orthorhombic Nb2AuC (Cmcm, #63)
functional: r2SCAN
ΔE_f: -0.5 eV per atom

monoclinic Sc6GeSe5 (C2/m, #12)
functional: r2SCAN
ρ_calc: 4.96 g/cc
ΔE vs. competing phases: 0 meV per atom
E_coh: 5.11 eV per atom
electronic DOS g(E_F): 0.51 per eV per atom

hexagonal BaHgO2 (P63/mcm, #193)
functional: HSE06
net magnetic moment μ: 0.0 Bohr magnetons per atom

triclinic PbSn3Nb4O12F4 (P1, #1)
functional: r2SCAN+rVV10
net magnetic moment μ: 0.0 Bohr magnetons per atom

orthorhombic ZrSb3 (Pmc21, #26)
functional: r2SCAN+D4
compression modulus: 60 GPa

(100)-oriented cubic PtBiSb surface (P213, #198), sites: 2
functional: RPA, on RPBE's structures
ΔE_ads of CO at the RPA level: -0.47 eV

pyrite FeS2
functional: r2SCAN
volume: 13 Å³ per atom
expt.: volume = 13.24 Å³/atom (diffraction)

rhombohedral Al14Sb17 (R3m, #160)
functional: r2SCAN+rVV10
compression modulus: 50 GPa

orthorhombic HfSnSe4 (Pmc21, #26)
functional: r2SCAN+rVV10
net magnetic moment μ: 0.0 Bohr magnetons per atom

monoclinic NaAgAl2O4 (Pc, #7), beryllium-on-aluminum substitution (Be_Al)
functional: the study of a defect (r2SCAN, against HSE06's band edges, with one trapped carrier's self-interaction removed)
formation energy of the dopant with the Fermi level at midgap: 1.50 eV

tetragonal Ag3TaS4 (I-42m, #121)
functional: r2SCAN
net magnetic moment μ: 0.0 Bohr magnetons per atom

cubic Sr3Bi2Si3S12 (Ia-3d, #230)
functional: HSE06
theoretical band gap: 2.2 eV

TlIn5GaO9F3 (P1)
functional: r2SCAN+rVV10
ΔE_f: -2.0 eV per atom

Sr11P6O2 (C2)
functional: G0W0 with spin-orbit coupling
theoretical band gap: 2.2 eV

Ga2Te3 (C2221), (010) surface
functional: r2SCAN+rVV10
γ_surf: 0.5 J m-2

α-LiSiON
functional: r2SCAN+rVV10
ρ_calc: 2.79 g/cc
E_coh: 5.60 eV per atom

tetragonal BaYB12 (P4/mmm, #123)
functional: r2SCAN+rVV10
compression modulus: 168 GPa

tetragonal CsTlTe2 (I4/mcm, #140)
functional: r2SCAN+rVV10
ρ_calc: 6.24 g/cc
ΔE vs. competing phases: 11 meV per atom
E_coh: 2.73 eV per atom

monoclinic Ge5O8 (P21/c, #14)
functional: r2SCAN
ρ_calc: 5.50 g/cc
ΔE vs. competing phases: 36 meV per atom
E_coh: 4.88 eV per atom

NiP2 (Pbca)
functional: r2SCAN
G: 111 GPa
E-modulus: 270 GPa

K2ZnBe2Te4 (Pnma)
functional: r2SCAN+rVV10
net magnetic moment μ: 0.0 Bohr magnetons per atom

CaRu2Ge2 (P4/nmm)
functional: r2SCAN
mean E_vac for a set of vacancies: 1.02 eV

tetragonal Ta5Ge3 (I4/mcm, #140)
functional: r2SCAN
theoretical band gap: 0.0 eV
expt.: band gap = 0 eV (α, metallic, no gap)

V3O (C2/m), (20-1) surface
functional: PBEsol
work function φ: 3.7 eV